Computed values

Task: estimate the DFT-PBE result for a neutral native Rh interstitial (Rh(i)) in Al-Rh compound Al2Rh [P4/mmm, no. 123] (24-site supercell, μ_Al at the Al-rich limit).
Answer: defect formation energy -0.16 eV

Task: estimate the DFT-PBE result for the (11-20) Cd2SSe surface [R-3m, no. 166] (slab thickness = 4.0 Å).
Answer: ionization potential 5.36 eV

Q: What does SevenNet-l3i5+D3(BJ) (machine-learned potential) give for the (001) face of hafnium titanium oxide HfTiO4 [P21, no. 4] (slab thickness = 5.1 Å)?
A: The surface energy is 2.48 J/m².

Q: What does DFT-PBE give for Al3As2PO12 [C2, no. 5]?
A: The mean electron mass is 0.65 electron masses.

Task: estimate the HSE06@PBE result for CaGa4O7 [C2/c].
Answer: computed widest gap near the Fermi level 4.179 eV and computed gap between filled and empty levels 4.179 eV

Task: estimate the DFT-r2SCAN result for the (110) face of Co-Pd compound CoPd [Pmmm, no. 47] (slab thickness = 4.2 Å).
Answer: density of states within about 0.2 eV of the Fermi level 0.765 states/eV per atom, spin polarisation near the Fermi level -56.87 % and largest spin moment on one atom 2.191 μB

Task: estimate the DFT-PBE result for LiInAg6O4 [R-3m].
Answer: mean electron mass 0.33 electron masses

Q: What does PET-OMat-S (machine-learned potential) give for GeSi5 [C2/m, no. 12]?
A: The volume is 20.9 Å³ per atom.

Task: estimate the PET-OMAD-S (machine-learned potential) result for the (10-10) delta′-NbN surface (slab thickness = 7.7 Å).
Answer: surface energy 1.91 J/m²

Q: What does optB88-vdW give for a neutral missing Br atom (v(Br)) in B1 RbBr (cell size N_atoms = 32) (remark: doubtful: the moment doesn't fit the electron count, so bands are partly filled on this k-mesh)?
A: The net spin moment of the cell is 0.750 μB and the largest spin moment on one atom is 0.099 μB.

Q: What does revPBE+SOC give for a neutral B vacancy (site 1 of 2) in ZrNb3B8 [P6/mmm] (24-atom cell, from the pure elements) (remark: doubtful: it includes the strain energy of another functional's geometry)?
A: The defect formation energy is 0.88 eV.

Task: estimate the DFT-HSE06 result for N-site C (C(N)) in ReNCl4 [I4, no. 79] (1 out of 4).
Answer: computed widest gap near the Fermi level 0.541 eV, computed gap between filled and empty levels 0.000 eV, net spin moment of the cell 1 μB and largest spin moment on one atom 0.255 μB

Task: estimate the PBE+D3(BJ) result for vacancy-ordered double perovskite Cs2TeCl6.
Answer: volume 32.3 Å³ per atom
Experiment gives it a volume of 31.69 Å³/atom (diffraction).

Q: What does DFT-PBE give for a neutral C interstitial (C(i)) in CuAl2-type Zr2Ni (cell size N_atoms = 24)?
A: The density of states within about 0.4 eV of the Fermi level is 1.109 states/eV per atom.

Q: What does PBE0@PBE give for a (110) thin film of gallium phosphide GaP (slab thickness of about 10 Å)?
A: The computed band gap is 2.22 eV.

Task: estimate the DFT-HSE06 result for a neutral Mo vacancy in a sheet of MoS2 (under -2.4% of biaxial strain in its plane, 36-atom cell).
Answer: ionization potential 5.99 eV

Q: What does PET-OMAD-S (machine-learned potential) give for Nb-site Sb (Sb(Nb)) in a sheet of niobium telluride NbTe2 (1 out of 12)?
A: The substitution energy is 2.35 eV.

Task: estimate the DFT (LDA) result for a sheet of VAsBr [P3m1] (1 layer) (remark: doubtful).
Answer: work function 4.63 eV

Q: What does DFT-PBE give for Mo-site Sn (Sn(Mo)) (site 2 of 2) in molybdenum nitride MoN [P63/mmc, no. 194] (1 out of 16)?
A: The lattice constant a is 2.869 Å, the lattice constant c is 11.62 Å, the mean distance from the doped site to its 6 nearest neighbours is 2.396 Å and the change in volume per atom is 2.477 %.

Q: What does revTPSS give for a freestanding sheet of In2TeSe [C2/m, no. 12] (layer count 2)?
A: The computed band gap is 1.16 eV.

Q: What does DFT-r2SCAN give for a (111) film of Zr (about 10 Å thick, with Hf for the outermost Zr)?
A: The density of states within about 0.2 eV of the Fermi level is 1.501 states/eV per atom.

Task: estimate the DFT-PBE result for the (110) zinc-blende GaAs surface (slab thickness = 8.2 Å).
Answer: electron affinity 3.88 eV
When it is measured, the electron affinity is 4.07 eV (single crystal, (110) face, photoelectric threshold minus gap).

Task: estimate the revPBE result for the (11-20) Pb2SSe surface [R-3m, no. 166] (slab thickness = 4.3 Å) (remark: doubtful: it includes the strain energy of another functional's geometry).
Answer: surface energy 0.15 J/m²

Task: estimate the DFT-HSE06 result for the strontium hafnium zirconium oxide Sr2HfZrO6 [P4/mmm, no. 123].
Answer: computed band gap 5.10 eV

Q: What does PBE+D3(BJ) give for a freestanding sheet of SnSSe [Pmn21, no. 31] (1L nanosheet)?
A: The mean distance to the nearest neighbour is 2.627 Å, the height between the outermost atoms is 3.244 Å, the lattice constant a is 3.742 Å and the lattice constant b is 6.465 Å.

Task: estimate the PBE+D3(BJ) result for In2Ga2Se3Te [P3m1, no. 156].
Answer: lattice constant a 3.966 Å and lattice constant c 16.40 Å

Q: What does DFT-PBE give for the (010) surface of TiW [Cmmm] (11.4 Å film)?
A: The surface energy is 2.41 J/m².

Task: estimate the rev-vdW-DF2 result for the (100) face of calcium manganese cobalt phosphide CaMnCoP2 [I-4m2, no. 119] (slab thickness = 7.6 Å) (remark: doubtful).
Answer: density of states within about 0.2 eV of the Fermi level 0.755 states/eV per atom

Task: estimate the DFT-PBEsol result for C substituting for N (site 2 of 2) in orthorhombic MgGeN2 [Pna21] (6.25% C).
Answer: net spin moment of the cell 1 μB and largest spin moment on one atom 0.538 μB

Q: What does DFT-PBEsol give for Si substituting for Sb in Au5Sb [R32] (1 in 4) (remark: doubtful)?
A: The density of states within about 0.4 eV of the Fermi level is 0.288 states/eV per atom.

Task: estimate the rev-vdW-DF2 result for Sb substituting for Sn (3-fold site) in Sn2SiS4 [P21/c] (1 in 8) (remark: doubtful).
Answer: lattice constant a 8.227 Å and change in volume per atom -0.542 %

Task: estimate the PET-OMat-S (machine-learned potential) result for In3PAsSb [Cm, no. 8].
Answer: energy of formation -0.17 eV per atom